Calculated properties

crystal & space group & case & theory & remark & result & expt. \\
\hline
Pt8SeS7 & P1 & -1.6% uniaxial strain along [010] & DFT (PBEsol) & - & atomic volume 17.1 Å^3/atom & - \\
monoclinic ordered TiV$_{2}$Mo$_{0.5}$W$_{0.5}$Ge$_{2}$ & Cm, monoclinic & - & r2SCAN meta-GGA & - & calculated band gap E$_{g}$ 0.00 eV & - \\
Na2LaSbSe4 & P2/m & - & DFT (PBEsol) & - & hole effective mass (harmonic mean over directions) 0.404 m_0; Voigt–Reuss–Hill shear modulus 21.45 GPa; VRH-averaged elastic modulus E 54.06 GPa; Poisson's ratio ν$_{H}$ in the Hill approximation 0.260; longitudinal sound velocity v$_{l}$ (polycrystalline) 3.687 km/s & - \\
Zr6Ge2N & P-31m & - & HISS & - & calculated band gap E$_{g}$ 0.00 eV & - \\
Hf3TaSn2 & P-3m1 & on the lattice of Ti3TaSn2 & r2SCAN meta-GGA & - & stiffness matrix element C33 378.0 GPa; stiffness matrix element C44 61.26 GPa; Poisson's ratio ν$_{H}$ in the Hill approximation 0.351; longitudinal sound velocity v$_{l}$ (polycrystalline) 4.670 km/s; aggregate shear-wave velocity V$_{S}$ 2.236 km/s; θ$_{D}$ from elastic constants 284.7 K & - \\
monoclinic LaLuH$_{2}$O$_{2}$S$_{2}$ & Pm, monoclinic & - & r2SCAN meta-GGA & doubtful & hole effective mass (harmonic mean over directions) 0.590 m_0 & - \\
cubic MgZrIrIn & F$\bar{4}$3m, cubic & - & SevenNet-0 (machine-learned potential) & - & heat of formation -0.39 eV/atom & - \\
tetragonal SiH$_{8}$ & I$\bar{4}$m2, tetragonal & - & MS1 & - & calculated band gap E$_{g}$ 7.89 eV & - \\
TaVIr6 & P-6m2 & - & r2SCAN meta-GGA & - & calculated density 19.96 g/cc; average distance from each atom to its closest neighbor 2.706 Å; lattice parameter a 5.498 Å; unit-cell edge length c 4.402 Å; mean bond length between the V site and its 12 nearest neighbours 2.728 Å & - \\
tetragonal Ti$_{3}$Ru$_{2}$Fe & P4/mmm, tetragonal & under 3 GPa pressure & OFR2 & - & average DOS within approximately ±0.2 eV of the Fermi level 0.266 states/eV per atom & - \\
hexagonal Ga$_{2}$AlN$_{2}$P & P6$_{3}$mc, hexagonal & [1$\bar{1}$00] axis strained uniaxially by -4.5% & M11-L & - & calculated band gap E$_{g}$ 0.00 eV & - \\
trigonal Pb$_{3}$SSe$_{2}$ & P$\bar{3}$m1, trigonal & (0001) biaxial strain, ε$_{∥}$ = +1.5%, ε$_{⊥}$ = 0 & r2SCAN meta-GGA & - & strain energy per atom 4.500 meV per atom; ⟨σ$_{∥}$⟩ (tension positive) 1.688 GPa & - \\
cubic In$_{4}$SnSe$_{4}$ & Pa$\bar{3}$, cubic & - & HSEsol & - & calculated band gap E$_{g}$ 1.52 eV & band gap 1.6 eV (powder, diffuse reflectance UV-visible spectroscopy) \\
hexagonal ordered Cd$_{0.5}$Zn$_{0.5}$S$_{0.5}$Se$_{0.5}$ & P6$_{3}$mc, hexagonal & ε$_{biax}$ = -2% in the (10$\bar{1}$0) plane & HSE06 hybrid DFT & - & calculated direct band gap 2.269 eV; strain energy per atom 6.576 meV per atom; ⟨σ$_{∥}$⟩ (tension positive) -1.985 GPa & Cd0.5Zn0.5S0.5Se0.5 (wurtzite, P63mc): band gap 2.45 eV (film, 300 K, optical transmission) \\
C16H22N2O4S & P1 & at 4 GPa & rVV10 & - & hole effective mass (harmonic mean over directions) 0.799 m_0 & - \\
tetragonal LaScOSe$_{2}$ & P4/nmm, tetragonal & - & HSE06 hybrid DFT & - & E$_{onset}$ (α = 10 μm⁻¹) 2.837 eV; reflectivity R(λ = 589 nm) 23.38 %; refractive index at 589 nm 2.872; imaginary refractive index (589 nm) 0.034; refractive index at 193 nm 2.142; imaginary refractive index (193 nm) 1.383 & - \\
SnCd2STe2 & Imm2 & - & BLYP & doubtful: it includes the strain energy of another functional's geometry & heat of formation -0.35 eV/atom & - \\
tetragonal CrCo$_{8}$ & I4/mmm, tetragonal & - & PET-OMat-S (machine-learned potential) & - & Voigt–Reuss–Hill shear modulus 106.3 GPa; VRH-averaged elastic modulus E 260.1 GPa; stiffness matrix element C11 328.5 GPa; stiffness matrix element C12 27.32 GPa; stiffness matrix element C13 115.4 GPa; stiffness matrix element C33 237.0 GPa & - \\
monoclinic MnS$_{6}$F$_{2}$ & C2/m, monoclinic & spin-paired calculation & DFT-LDA & - & energy relative to the FM-initialized state 1036 meV per Mn atom & - \\
cubic LiZrNiIn & P$\bar{4}$3m, cubic & - & HISS+SOC & - & calculated band gap E$_{g}$ 0.00 eV & - \\
Ag7Cu & Fmmm & - & EAM (force field) & without LO-TO splitting & highest phonon wavenumber at q = 0 (without LO–TO splitting) 183 cm^-1 & - \\
monoclinic Al$_{2}$Ga$_{3}$N$_{3}$As$_{2}$ & C2, monoclinic & (001) biaxial strain, ε$_{∥}$ = +3%, ε$_{⊥}$ = 0 & DFT (PBEsol) & - & electron effective mass 0.09 m_0 & - \\
Mo6C5 & C2/m & on the lattice of Nb6C5 & DFT (PBEsol) & - & θ$_{D}$ from elastic constants 455.5 K & - \\
orthorhombic SeOF$_{2}$ & Pca2$_{1}$, orthorhombic & - & rev-vdW-DF2 & doubtful & electron effective mass 0.95 m_0 & - \\